optB88-vdW gives monoclinic Cr3Te4 (spin-restricted) a density of states within about 0.4 eV of the Fermi energy of 1.050 states/eV per atom.

Experiment gives MoSi2 (I4/mmm) a Debye temperature of 759 K (single crystal, from elastic constants, from pulse-echo elastic constants at room temperature). Experiment gives MoSi2 (tetragonal, I4/mmm) a Poisson's ratio of 0.165 (about 95% dense, 5.991 g/cc). PET-OMAD-S (machine-learned potential) predicts that C40 molybdenum disilicide has an elastic constant C44 of 127.0 GPa, a VRH Poisson's ratio of 0.229, a longitudinal wave speed cL in a polycrystal of 7.716 km s⁻¹, a shear sound speed (polycrystalline) of 4.574 km s⁻¹ and an elastic Debye temperature θD of 637.9 K.

PBEsol gives ordered PbTe0.5S0.5 (Fmmm) (at a pressure of 4 GPa) a lattice parameter a of 7.478 Å, a unit cell dimension b of 10.78 Å, a length of lattice vector c of 10.09 Å, a ρ_calc of 9.380 g/cc, a mean nearest-neighbour distance of 3.006 Å and a first-shell ⟨d⟩ at the Pb site of 3.074 Å.

PBE0@PBE gives ordered Ge0.4Si0.6 (Cm) a computed direct gap Eg,dir of 2.037 eV.